DFT results

When B1 RbBr (+2% biaxial strain in the (001) plane) is calculated with PBE (remark: without LO-TO splitting), the ω$_{max}$(Γ) is 82 cm⁻¹. As measured, RbBr (Fm-3m) has a highest zone-centre phonon of 88 cm⁻¹ (film, far-infrared transmission).

We ran MACE-MPA-0 (machine-learned potential) on platinum cobalt nickel silicide (PtCo$_{2}$NiSi$_{4}$) (Pm) (remark: without LO-TO splitting) and found that its ω$_{max}$(Γ) is 391 cm⁻¹.

When Ga2AsBr (R3m) is calculated with LDA (remark: without LO-TO splitting), the ω$_{max}$(Γ) is 284 cm⁻¹.

When Li2TaSbO6 (R3) is calculated with PET-OMat-S+D3(BJ) (machine-learned potential) (remark: without LO-TO splitting), the ω$_{max}$(Γ) is 848 cm⁻¹.

When HfB (Fm-3m) (on the lattice of HfC) is calculated with PBE (remark: without LO-TO splitting), the ω$_{max}$(Γ) is 542 cm⁻¹.

When a 2D slab of zinc chloride (ZnCl$_{2}$) (-2% biaxial strain in its plane) is calculated with PET-MAD-S 1.6 (machine-learned potential) (remark: without LO-TO splitting), the ω$_{max}$(Γ) is 279 cm⁻¹.

We ran PBE on hcp Fe (+1.5% uniaxial strain along [11-20]) (remark: doubtful; without LO-TO splitting) and found that its ω$_{max}$(Γ) is 324 cm⁻¹.

When sodium germanide (NaGe$_{2}$) (P$\bar{3}$m1) is calculated with WC (remark: without LO-TO splitting), the ω$_{max}$(Γ) is 241 cm⁻¹.

We ran PBEsol on yttrium scandium oxide (YScO$_{3}$) (R32) (remark: without LO-TO splitting) and found that its ω$_{max}$(Γ) is 604 cm⁻¹.

When barium zirconium tin oxide (Ba$_{2}$ZrSnO$_{6}$) (Fm$\bar{3}$m) (on the lattice of Ba2TiSnO6) is calculated with PBEsol (remark: without LO-TO splitting), the ω$_{max}$(Γ) is 870 cm⁻¹.

When CsCl-type NiBe is calculated with CHGNet 0.3.0 (machine-learned potential) (remark: without LO-TO splitting), the ω$_{max}$(Γ) is 262 cm⁻¹.

When γ-ZrH is calculated with LDA (remark: without LO-TO splitting), the ω$_{max}$(Γ) is 1374 cm⁻¹.

When hcp Au (P6$_{3}$/mmc) (-0.8% biaxial strain in the (11-20) plane) is calculated with PBE (remark: without LO-TO splitting), the ω$_{max}$(Γ) is 135 cm⁻¹.

We ran PBEsol on CdI2-type PdTe$_{2}$ (remark: without LO-TO splitting) and found that its ω$_{max}$(Γ) is 180 cm⁻¹.

We ran PET-OMat-S (machine-learned potential) on magnesium cobalt oxide (MgCo$_{3}$O$_{4}$) (Pm) (remark: without LO-TO splitting) and found that its ω$_{max}$(Γ) is 517 cm⁻¹.

We ran CHGNet 0.3.0 (machine-learned potential) on KCdI3 (Pm-3m) (at 4 GPa) (remark: without LO-TO splitting) and found that its ω$_{max}$(Γ) is 119 cm⁻¹.

We ran PBEsol on zincblende CdS (F$\bar{4}$3m) (at 2 GPa) (remark: without LO-TO splitting) and found that its ω$_{max}$(Γ) is 246 cm⁻¹. Experimentally, CdS (F-43m) has a highest zone-centre phonon of 246 cm⁻¹ (film, 4.1 nm, 100 K, in situ resonant Raman).

We ran PET-OMat-S+D3(BJ) (machine-learned potential) on WMo3S5Se3 (Pm) (+6.75% shear strain between [010] and [001]) (remark: without LO-TO splitting) and found that its ω$_{max}$(Γ) is 445 cm⁻¹.

We ran LDA on cubic perovskite CsCaCl3 (Pm-3m) (+1.5% biaxial strain in the (110) plane) (remark: without LO-TO splitting) and found that its ω$_{max}$(Γ) is 303 cm⁻¹.

We ran PBEsol on AlB2-type YB$_{2}$ (+2.4% biaxial strain in the (0001) plane, other dimensions held) (remark: without LO-TO splitting) and found that its ω$_{max}$(Γ) is 574 cm⁻¹.

When indium aluminum nitride (InAlN$_{2}$) (R3m) (at 1.5 GPa) is calculated with PBEsol (remark: without LO-TO splitting), the ω$_{max}$(Γ) is 726 cm⁻¹.

We ran PBE on a sheet of WS2 (+0.5% uniaxial strain in its plane, at right angles to a shortest lattice vector) (remark: without LO-TO splitting) and found that its ω$_{max}$(Γ) is 427 cm⁻¹.

When Zn$_{2}$SeTe (R3m) (+2% uniaxial strain along [0001], other dimensions held) is calculated with Stillinger-Weber (force field) (remark: without LO-TO splitting), the ω$_{max}$(Γ) is 309 cm⁻¹.

When HgZnSe2 (P3m1) is calculated with SevenNet-l3i5 (machine-learned potential) (remark: without LO-TO splitting), the ω$_{max}$(Γ) is 186 cm⁻¹.

When Mn$_{6}$PtNi intermetallic (P4/mmm) is calculated with MACE-MPA-0 (machine-learned potential) (remark: without LO-TO splitting), the ω$_{max}$(Γ) is 244 cm⁻¹.

When Li2Pb (Fd-3m) is calculated with PBE (remark: without LO-TO splitting), the ω$_{max}$(Γ) is 448 cm⁻¹.

We ran PBEsol on Mg2Be2TeSe3 (R3m) (remark: without LO-TO splitting) and found that its ω$_{max}$(Γ) is 530 cm⁻¹.

We ran r²SCAN on YTaO4 (P-4m2) (remark: without LO-TO splitting) and found that its ω$_{max}$(Γ) is 677 cm⁻¹. Experiment gives YTaO4 (M fergusonite (monoclinic)) a highest zone-centre phonon of 825 cm⁻¹ (Raman-active modes only, Raman spectroscopy).

When Cd$_{2}$Cs$_{2}$Br$_{3}$Cl$_{3}$ (R$\bar{3}$m) is calculated with PBEsol (remark: without LO-TO splitting), the ω$_{max}$(Γ) is 250 cm⁻¹.

We ran PBEsol on calcium zirconium titanium oxide (Ca$_{2}$ZrTiO$_{6}$) (Fm$\bar{3}$m) (remark: without LO-TO splitting) and found that its ω$_{max}$(Γ) is 886 cm⁻¹.

When AgCuIn$_{4}$ intermetallic (I422) (+3% uniaxial strain along [001], other dimensions held) is calculated with PBEsol (remark: without LO-TO splitting), the ω$_{max}$(Γ) is 165 cm⁻¹.

When t-Se is calculated with PBE (remark: without LO-TO splitting), the ω$_{max}$(Γ) is 226 cm⁻¹. Experimentally, it has a highest zone-centre phonon of 237 cm⁻¹ (trigonal, A1 mode, Raman scattering).